Q: What does DFT-r2SCAN give for F5 K2 Na1 O1 Ti1 [#107]?
A: The calculated smallest direct gap is 4.609 eV.

Q: What does TASK give for Na2 O3 Ti1 [#15]?
A: The calculated smallest direct gap is 4.838 eV.

Q: What does DFT-HSE06 give for a (010) thin film of ordered Ga<sub>0.5</sub>Al<sub>0.5</sub>N (about 8 Å thick)?
A: The calculated smallest direct gap is 3.075 eV.

Task: estimate the evGW0@r2SCAN result for Mg1 Te1 [#166].
Answer: calculated smallest direct gap 3.738 eV
Experiment gives Mg1 Te1 (F-43m) a band gap of 3.6 eV.

Task: estimate the DFT-HSE06 result for the (010) surface of SrHOBr [C2/m] (8.5 Å film).
Answer: calculated smallest direct gap 5.493 eV

Task: estimate the HSE12 result for Au1 Cs1 F6(11-20) [#166] (8.1 Å film).
Answer: calculated smallest direct gap 5.394 eV

Q: What does DFT-r2SCAN give for Ag1 Nb1 Se3(100) [#63] (6.9 Å film)?
A: The calculated smallest direct gap is 0.529 eV.

Q: What does HSEsol give for B1 In1 N2(110) [#122] (6.3 Å film)?
A: The calculated smallest direct gap is 2.142 eV.